In the lab, unstrained Mg3Sb2 (P-3m1) shows a volume of 26.18 Å³/atom (diffraction). With DFT-PBEsol, we obtain for Mg3Sb2 (P-3m1) (+2% uniaxial strain along [11-20]) an atomic volume of 26 Å^3/atom.
When InN (P63mc) is measured, the volume is 15.39 Å³/atom (diffraction). With PET-MAD-S 1.6 (machine-learned potential), we obtain for indium nitride an atomic volume of 16 Å^3/atom.
Measurements on InP (F-43m) find a volume of 25.41 Å³/atom (diffraction). Calculations on wurtzite indium phosphide (P63mc, no. 186) with DFT-PBEsol yield an atomic volume of 25 Å^3/atom.
Calculations on B1 calcium selenide (at 4 GPa) with MS2 yield an atomic volume of 24 Å^3/atom.
With rev-vdW-DF2, we obtain for 2H-MoSSe ((0001) in-plane biaxial strain of +2%) an atomic volume of 20 Å^3/atom.
In experiments on PtS (P42/mmc), the volume is 18.36 Å³/atom (diffraction). With revTPSS, we obtain for PtS (P42/mmc) an atomic volume of 19 Å^3/atom.
With DFT-PBE, we obtain for B1 hafnium carbide an atomic volume of 12 Å^3/atom.
Experimentally, PdCu (Pm-3m) at ambient pressure has a volume of 13.34 Å³/atom (diffraction). Calculations on B2 PdCu (at 10 GPa) with DFT-r2SCAN yield an atomic volume of 13 Å^3/atom.